Calculated properties

| Formula | Symmetry | Case | experiment | Theory | Remark | Highest optical phonon frequency at Γ [cm^-1] |
|---|---|---|---|---|---|---|
| Fe4Co2PtNi | C2/m, monoclinic | - | - | EAM (force field) | without LO-TO splitting | 290 |
| Ca3GeSe4 | Pm-3m | - | - | PET-MAD-S 1.6 (machine-learned potential) | without LO-TO splitting | 200 |
| α-WO3 | P4/nmm, tetragonal | uniaxial strain ∥ [110]: +3%, transverse dimensions constant | - | PET-MAD-S 1.6 (machine-learned potential) | without LO-TO splitting | 964 |
| ordered Ga0.5Al0.5Bi | P-4m2, tetragonal | uniaxial strain ε = +1% along [001] | - | PET-OMat-S+D3(BJ) (machine-learned potential) | without LO-TO splitting | 295 |
| ordered Sn0.75Si0.25O2 | R-3, rhombohedral | - | - | rigid-ion Morse (force field) | without LO-TO splitting | 826 |
| ordered AlAs0.8Sb0.2 | I-4m2, tetragonal | biaxially strained by -0.5% in the (001) plane | - | PBEsol | without LO-TO splitting | 377 |
| Cd2Zn2SeSTe2 | P3m1 | - | - | PET-OMat-S (machine-learned potential) | without LO-TO splitting | 285 |
| Fe2Cu2InAl | P-6m2, hexagonal | - | - | PET-OMat-S (machine-learned potential) | without LO-TO splitting | 296 |
| rock salt BaSe | Fm-3m, cubic | - | highest zone-centre phonon = 100 cm⁻¹ (infrared reflection TO mode) | r2SCAN | without LO-TO splitting | 107 |
| VFe2Al | Fm-3m, cubic | biaxially strained by +2% in the (110) plane | - | SevenNet-l3i5 (machine-learned potential) | without LO-TO splitting | 358 |
| Ti2Si | R-3m, rhombohedral | - | - | PBE | without LO-TO splitting | 407 |
| CoCl2 | - | two-dimensional structure, +1.2% in-plane biaxial strain | - | PBE | without LO-TO splitting | 236 |
| RbLuTi2O6 | Amm2 | - | - | MACE-MPA-0 (machine-learned potential) | without LO-TO splitting | 764 |
| V4CN3 | Pm-3m, cubic | - | - | PET-OMat-S (machine-learned potential) | without LO-TO splitting | 609 |
| AgMo7 | Im-3m | - | - | SevenNet-0 (machine-learned potential) | without LO-TO splitting | 195 |
| θ-Al2O3 | - | uniaxial strain ε = +1% along [010] | unstrained Al2O3 (corundum, R-3c): highest zone-centre phonon = 751 cm⁻¹ (ceramic, Raman backscattering) | PET-OMAD-S (machine-learned potential) | without LO-TO splitting | 807 |